LaNiBi2 [P4/nmm] by MS2 (remark: doubtful: it includes the strain energy of another functional's geometry) → E_form -0.60 eV atom⁻¹
chalcopyrite AgAlSe2, under uniaxial strain of +1.6% in the [110] direction, other dimensions fixed by r2SCAN0 → theoretical bandgap 3.24 eV; vs expt.: unstrained AgAlSe2 (I-42d): band gap = 2.55 eV
K2CuAuBr6 [I4/mmm] by DFT (PBEsol) → E_form -0.98 eV atom⁻¹
MnF3 [Pm-3m], spin polarization neglected by DFT-LDA (remark: doubtful: it includes the strain energy of another functional's geometry) → ΔE vs. FM start 1474 meV per Mn atom